First-principles data

ZrNbN2 (Pmm2) by PET-OMAD-S (machine-learned potential) => shear modulus (Hill average) 156.7 GPa, Young's modulus (Hill average) 391.9 GPa, Poisson's ratio (Hill average) 0.251, longitudinal speed of sound in a polycrystal 7.778 km/s, transverse speed of sound in a polycrystal 4.487 km/s, elastic Debye temperature 660.6 K
ZrVCSi (R3m) by PET-OMat-S (machine-learned potential) => shear modulus (Hill average) 47.79 GPa, Young's modulus (Hill average) 129.8 GPa, elastic constant C11 230.2 GPa, elastic constant C12 102.6 GPa, elastic constant C13 112.7 GPa, elastic constant C33 256.1 GPa
Sc2GaAlN4 (P3m1) by PET-OMAD-S+D3(BJ) (machine-learned potential) => shear modulus (Hill average) 58.92 GPa, Young's modulus (Hill average) 157.9 GPa, elastic constant C11 258.9 GPa, elastic constant C12 123.2 GPa, elastic constant C13 129.2 GPa, elastic constant C33 205.5 GPa
HfNbC2 (P4/mmm) by PET-OMat-S (machine-learned potential) => shear modulus (Hill average) 178.0 GPa, Young's modulus (Hill average) 434.2 GPa, elastic constant C11 488.5 GPa, elastic constant C12 169.8 GPa, elastic constant C13 112.0 GPa, elastic constant C33 555.4 GPa
Ta4NbP5 (P-6m2) by DFT-PBEsol => shear modulus (Hill average) 129.7 GPa, Young's modulus (Hill average) 323.2 GPa, elastic constant C11 301.3 GPa, elastic constant C12 124.3 GPa, elastic constant C13 168.2 GPa, elastic constant C33 436.0 GPa
InGa3P4 (Cm) by DFT-PBEsol => shear modulus (Hill average) 45.07 GPa, Young's modulus (Hill average) 113.5 GPa, Poisson's ratio (Hill average) 0.259, Vickers hardness (empirical estimate) 6.806 GPa, longitudinal speed of sound in a polycrystal 5.645 km/s
InGa2As3 (P3m1) by PET-OMAD-S (machine-learned potential) => shear modulus (Hill average) 30.52 GPa, Young's modulus (Hill average) 78.11 GPa, elastic constant C11 104.5 GPa, elastic constant C12 38.01 GPa, elastic constant C13 32.02 GPa, elastic constant C33 119.3 GPa
PbSe (Fm-3m), on the lattice of PbS by PET-MAD-S 1.6 (machine-learned potential) => shear modulus (Hill average) 26.99 GPa, Young's modulus (Hill average) 72.09 GPa, elastic constant C11 173.9 GPa, elastic constant C12 22.64 GPa, elastic constant C44 11.21 GPa, Poisson's ratio (Hill average) 0.336; vs lab value: unstrained PbSe (Fm-3m): Young's modulus 65.2 GPa (300 K, ultrasonic pulse-echo); unstrained PbSe (clausthalite, Fm-3m): shear modulus 25.9 GPa; unstrained PbSe (cubic, Fm-3m): C11 124 GPa; unstrained PbSe (rock salt, Fm-3m): C12 19.3 GPa (298 K), C44 15.9 GPa (298 K), Poisson's ratio 0.29 (ultrasonic sound velocity)
ZrNbNO3 (P21) by MACE-MPA-0 (machine-learned potential) => shear modulus (Hill average) 82.18 GPa, Young's modulus (Hill average) 213.4 GPa, Poisson's ratio (Hill average) 0.298, longitudinal speed of sound in a polycrystal 7.041 km/s, transverse speed of sound in a polycrystal 3.776 km/s, elastic Debye temperature 551.1 K
cubic diamond (C) by GFN1-xTB (tight binding) => shear modulus (Hill average) 508.3 GPa, Young's modulus (Hill average) 1156 GPa, elastic constant C11 1068 GPa, elastic constant C12 261.2 GPa, elastic constant C44 593.3 GPa, Poisson's ratio (Hill average) 0.137; vs lab value: shear modulus 532.23 GPa (cubic, 298 K), Young's modulus 1200 GPa (diamond, approximate value), C11 1076 GPa (diamond, 300 K), C12 125 GPa (diamond, 300 K), C44 577 GPa (diamond, 293 K), Poisson's ratio 0.07 (diamond, 298 K)
löllingite-type RuAs2 by PET-MAD-S 1.6 (machine-learned potential) => shear modulus (Hill average) 116.1 GPa, Young's modulus (Hill average) 275.1 GPa, Poisson's ratio (Hill average) 0.184, longitudinal speed of sound in a polycrystal 6.046 km/s, transverse speed of sound in a polycrystal 3.762 km/s, elastic Debye temperature 480.8 K
alpha-GeTe (R3m) by DFT-PBE => shear modulus (Hill average) 24.55 GPa, Young's modulus (Hill average) 59.05 GPa, elastic constant C11 88.94 GPa, elastic constant C12 17.43 GPa, elastic constant C13 18.06 GPa; vs lab value: shear modulus 20 GPa (resonant ultrasound spectroscopy at room temperature), Young's modulus 50.9 GPa (resonant ultrasound spectroscopy at room temperature)
BaSrNb2O6 (P4/mmm) by SevenNet-l3i5 (machine-learned potential) => shear modulus (Hill average) 72.63 GPa, Young's modulus (Hill average) 190.5 GPa, Poisson's ratio (Hill average) 0.311, longitudinal speed of sound in a polycrystal 6.644 km/s, transverse speed of sound in a polycrystal 3.479 km/s, elastic Debye temperature 480.5 K
BaHF (F-43m) by DFT (LDA) => shear modulus (Hill average) 24.78 GPa, Young's modulus (Hill average) 64.06 GPa, elastic constant C11 79.41 GPa, elastic constant C12 37.49 GPa, elastic constant C44 27.71 GPa
Cs4AlVP4 (I222) by SevenNet-0 (machine-learned potential) => shear modulus (Hill average) 9.60 GPa, Young's modulus (Hill average) 24.86 GPa
PbGe2 (P-3m1) by PET-OMAD-S (machine-learned potential) => shear modulus (Hill average) 20.16 GPa, Young's modulus (Hill average) 52.76 GPa, elastic constant C11 74.58 GPa, elastic constant C12 32.77 GPa, elastic constant C13 27.93 GPa, elastic constant C33 87.29 GPa
ZnSnPSb (Pmm2) by PET-OMat-S (machine-learned potential) => shear modulus (Hill average) 25.56 GPa, Young's modulus (Hill average) 65.24 GPa, Poisson's ratio (Hill average) 0.276, longitudinal speed of sound in a polycrystal 4.054 km/s, transverse speed of sound in a polycrystal 2.253 km/s, elastic Debye temperature 246.7 K
Co3Pt2Ni3 (P4mm) by EAM (force field) => shear modulus (Hill average) 60.87 GPa, Young's modulus (Hill average) 165.8 GPa, elastic constant C11 243.4 GPa, elastic constant C12 179.7 GPa, elastic constant C13 179.4 GPa, elastic constant C33 242.3 GPa
Ba2TaSnO6 (P4/mmm) by MACE-MPA-0 (machine-learned potential) => shear modulus (Hill average) 63.30 GPa, Young's modulus (Hill average) 155.4 GPa, elastic constant C11 172.1 GPa, elastic constant C12 48.27 GPa, elastic constant C13 50.95 GPa, elastic constant C33 215.0 GPa
W2MoGe3Si3 (Cm) by SevenNet-0 (machine-learned potential) => shear modulus (Hill average) 53.78 GPa, Young's modulus (Hill average) 146.8 GPa
SiSn (P-6m2) by DFT (r2SCAN) => shear modulus (Hill average) 41.73 GPa, Young's modulus (Hill average) 102.7 GPa, elastic constant C11 127.6 GPa, elastic constant C12 37.58 GPa, elastic constant C13 22.82 GPa
Al2NP (R3m) by DFT (LDA) => shear modulus (Hill average) 58.86 GPa, Young's modulus (Hill average) 150.8 GPa, elastic constant C11 188.9 GPa, elastic constant C12 63.13 GPa, elastic constant C13 66.42 GPa, elastic constant C33 280.4 GPa
Sc2GaN3 (Immm), on the lattice of Sc2InN3 by PET-MAD-S 1.6 (machine-learned potential) => shear modulus (Hill average) 77.05 GPa, Young's modulus (Hill average) 195.9 GPa
PrMn2Ge2C (P4/mmm) by MACE-MPA-0 (machine-learned potential) => shear modulus (Hill average) 65.41 GPa, Young's modulus (Hill average) 165.9 GPa, elastic constant C11 238.6 GPa, elastic constant C12 73.22 GPa, elastic constant C13 76.07 GPa, elastic constant C33 160.9 GPa
zinc blende InAs by revTPSS => shear modulus (Hill average) 24.88 GPa, Young's modulus (Hill average) 64.63 GPa, elastic constant C11 74.89 GPa, elastic constant C12 42.91 GPa, elastic constant C44 33.46 GPa, Poisson's ratio (Hill average) 0.299; vs lab value: shear modulus 28 GPa, Young's modulus 74 GPa, C11 83.3 GPa (cubic, 298 K), C12 45 GPa, C44 39.59 GPa (zinc blende, 300 K), Poisson's ratio 0.3
HfTiTaN3 (P3m1) by PET-MAD-S 1.6 (machine-learned potential) => shear modulus (Hill average) 120.0 GPa, Young's modulus (Hill average) 308.5 GPa, elastic constant C11 379.1 GPa, elastic constant C12 129.6 GPa, elastic constant C13 194.2 GPa, elastic constant C33 362.1 GPa
CdZnS2 (P-4m2) by DFT (LDA) => shear modulus (Hill average) 26.24 GPa, Young's modulus (Hill average) 70.71 GPa, elastic constant C11 118.9 GPa, elastic constant C12 43.03 GPa, elastic constant C13 67.52 GPa
MnB2VO6 (R-3) by MACE-MPA-0 (machine-learned potential) => shear modulus (Hill average) 57.28 GPa, Young's modulus (Hill average) 150.6 GPa, elastic constant C11 276.3 GPa, elastic constant C12 118.2 GPa, elastic constant C13 75.39 GPa, elastic constant C33 172.9 GPa
Ga3AsSb2 (Imm2), on the lattice of In3AsSb2 by DFT-PBEsol => shear modulus (Hill average) 23.68 GPa, Young's modulus (Hill average) 49.21 GPa, Poisson's ratio (Hill average) 0.039, longitudinal speed of sound in a polycrystal 3.310 km/s, transverse speed of sound in a polycrystal 2.293 km/s, elastic Debye temperature 232.8 K
HfWN2 (C2/m) by PET-OMAD-S (machine-learned potential) => shear modulus (Hill average) 174.8 GPa, Young's modulus (Hill average) 437.5 GPa, Poisson's ratio (Hill average) 0.252, longitudinal speed of sound in a polycrystal 5.933 km/s, transverse speed of sound in a polycrystal 3.417 km/s, elastic Debye temperature 510.6 K
Ba3LaSi8 (Cmmm) by SevenNet-l3i5 (machine-learned potential) => shear modulus (Hill average) 18.35 GPa, Young's modulus (Hill average) 49.87 GPa
SnGeO4 (Cmmm) by DFT-PBE => shear modulus (Hill average) 98.64 GPa, Young's modulus (Hill average) 251.9 GPa, Poisson's ratio (Hill average) 0.277, longitudinal speed of sound in a polycrystal 7.104 km/s, transverse speed of sound in a polycrystal 3.946 km/s